Simulation summary

1. indium gallium oxide (amorphous, 3 In per 1 Ga), O atom (bonded to 2 In and 1 Ga at 1.84 to 2.15 Å) (the higher in coupling of 2 such), defect-free, quenched sample 3: r2SCAN with semicore states (remark: such values missed their lab check; a learned potential made the glass) ¹⁷O quadrupole coupling constant (C_Q) 4.94 MHz
2. titanium–lanthanum neutral-atom pair in isolation, lowest electronic state found, spin-unrestricted: scalar-relativistic r2SCAN ⟨S²⟩(R = 1.3 Å) 3.76, ⟨S²⟩(R = 1.4 Å) 3.76, ⟨S²⟩(R = 1.5 Å) 3.77, ⟨S²⟩(R = 1.6 Å) 0.76, ⟨S²⟩(R = 1.8 Å) 0.77, ⟨S²⟩(R = 2 Å) 0.81
3. amorphous indium gallium zinc oxide with an atomic ratio of In:Ga:Zn = 3:1:1, In atom (neighbours O at 2.06, 2.13, 2.14, 2.16 and 2.31 Å; nearest metal Zn at 3.05 Å; 4.32 Å from the defect) at an O vacancy (charge +1; the missing O was bonded to 2 In and 2 Zn; nearest metals Zn at 1.7 Å, In at 2.1 Å, Zn at 2.3 Å, In at 2.4 Å and In at 3.8 Å): LAK on r2SCAN geometries (remark: a learned potential made the glass; it may ionize in a larger cell; this form is never the stable one in HSE06) Ns↑ − Ns↓ in the atom's PAW sphere 0.003 electrons, α minus β p-electron population in the atom's PAW sphere 0.002 electrons, d-orbital spin population in the atom's PAW sphere 0.001 electrons
4. carbon–calcium neutral-atom pair in isolation, lowest electronic state found, head-on collision, by centre-of-mass energy: scalar-relativistic MP2 (remark: not checked against measurements) r_min(E = 1000 eV) 0.3211 angstrom, r_min(E = 3000 eV) 0.1922 angstrom
5. InGaZnO4 (amorphous, clean surface), etch step COF2(g) → COF (on 1 Ga and 1 O) + F (on 2 Zn) (COF2 breaking its C-F bond), 1.16 nm² cell: r2SCAN+rVV10 (remark: one patch of a glass that a learned potential made) zero-point vibrational energy (ZPVE) contribution to the reaction energy from isolated reactants to product 0.06 eV
6. the gas-phase dissociation HNsBu2 → CH3CH2CHNHCH(CH3)CH2CH3 + CH3, parent molecule: di-sec-butylamine: B2GP-PLYP-D3(BJ)//ωB97X-D3(BJ) (remark: not checked against measurements) energy required to break the bond at T = 0 K 3.30 eV
7. IrSi in Pnma, (111) surface, outer planes as cut: Ir/Si/Ir/Si2 at depths of 0.0/0.8/1.1/1.2 Å, axes: 5.6 × 3.3 × 6.3 Å: RPBE//rev-vdW-DF2 (remark: not checked against measurements) workfunction 4.7 eV; vs experiment: IrSi (Pnma): work function 5.08 eV (photoemission in UHV)
8. gas-phase reaction HfCl4(NCMe) → HfCl4 + MeCN, NCMe: acetonitrile: a collision-limit estimate on PBE0-D3(BJ) (remark: not checked against measurements) upper-limit estimate of log10(k∞ / s⁻¹) at T = 200 °C 9.7, upper-limit estimate of log10(k∞ / s⁻¹) at T = 300 °C 11.0, upper-limit estimate of log10(k∞ / s⁻¹) at T = 400 °C 11.9